Within DFT (PBEsol), rocksalt cadmium sulfide is found to have a volume of 19.6 Å^3/atom. Experimentally, CdS (F-43m) has a volume of 24.81 Å³/atom (diffraction).
Ga3PAsSb (#156) was studied in DFT (PBEsol), where its volume equals 23.7 Å^3/atom.
Within DFT (PBE), Zn2TeS (P-4m2) is found to have a volume of 24.5 Å^3/atom.
Within PET-OMat-S (machine-learned potential), Zn5S4Te (I-4m2) is found to have a volume of 21.9 Å^3/atom.
lautite (CuAsS) (#62) was studied in PET-MAD-S 1.6 (machine-learned potential), where its volume equals 19.3 Å^3/atom. Experimentally, CuAsS (Pnma) has a volume of 19.37 Å³/atom (diffraction).
Within rev-vdW-DF2, FePS3 (C2/m) is found to have a volume of 18.6 Å^3/atom. As measured, it has a volume of 19.57 Å³/atom (diffraction).
Within DFT (PBEsol), Cd4MgSe3Te2 (#160) is found to have a volume of 30.2 Å^3/atom.
periclase (magnesium oxide) was studied in CHGNet 0.3.0 (machine-learned potential), where its volume equals 9.6 Å^3/atom. In the lab, it shows a volume of 9.34 Å³/atom (296 K, diffraction).